Computed values

Q: What does DFT-r2SCAN give for Co4IrPt(10-10) surface in P-3m1, #164 (slab thickness = 6.8 Å)?
A: The magnetization M is 1.47 μB/atom.

Q: What does r2SCAN+rVV10 give for CaMnOS in Cmc21, #36 (remark: not the ground state)?
A: The magnetization M is 1.25 μB/atom.

Task: estimate the DFT-HSE06 result for a (110) film of MnFe2Ge (about 8 Å thick, with Ru for the outermost Fe) (remark: doubtful).
Answer: magnetization M 1.84 μB/atom

Q: What does DFT-PBEsol give for Co3PtZn5 in Imm2, #44?
A: The magnetization M is 0.31 μB/atom.

Task: estimate the BEEF-vdW result for CoNi3Pd(11-20) surface in R3m, #160 (slab thickness = 7.6 Å).
Answer: magnetization M 0.83 μB/atom

Task: estimate the DFT-r2SCAN result for fluorite-type H2Sm(111) surface (slab thickness = 9.4 Å).
Answer: magnetization M 1.99 μB/atom

Q: What does DFT-HSE06 give for CoIr in P-3m1, #164?
A: The magnetization M is 1.10 μB/atom.

Q: What does AM05 give for Al4Co2Ni(11-20) surface in R3m, #160 (slab thickness = 4.1 Å)?
A: The magnetization M is 0.30 μB/atom.

Q: What does DFT-r2SCAN give for the (111) surface of Ti6Al2C in Fm-3m (4.7 Å film)?
A: The magnetization M is 0.88 μB/atom.

Task: estimate the DFT-r2SCAN result for CoNi3 in P63/mmc, #194.
Answer: magnetization M 1.05 μB/atom
Experiment gives Co0.25Ni0.75 (alloy, Fm-3m) a saturation moment per atom of 0.89 μB.

Task: estimate the DFT-r2SCAN result for Co2Mn(010) surface in Cmcm, #63 (slab thickness = 19.0 Å) (remark: doubtful).
Answer: magnetization M 2.23 μB/atom

Q: What does DFT-HSE06 give for AsMnPt5 in P4/mmm, #123?
A: The magnetization M is 0.70 μB/atom.
Measurements on it find a saturation moment per atom of 0.5059 μB (tetragonal MgPt5As-type, powder, 1.8 K, field-dependent magnetisation).

Task: estimate the DFT (LDA) result for Br5ClCsIrRb in Imm2, #44 (remark: doubtful: the smearing may have much effect on the result).
Answer: magnetization M 0.00 μB/atom

Q: What does DFT (LDA) give for L12 FePd3?
A: The magnetization M is 1.04 μB/atom.
Experimentally, FePd3 (Pm-3m) has a saturation moment per atom of 1.09 μB (Cu3Au type, 0 K, ordered state).

Task: estimate the DFT-r2SCAN result for Fe3Pt2Ni in P4/mmm.
Answer: magnetization M 1.79 μB/atom

Q: What does DFT-HSE06 give for Cl4F2Rb2V(110) surface in C2/m, #12 (slab thickness = 11.2 Å)?
A: The magnetization M is 0.11 μB/atom.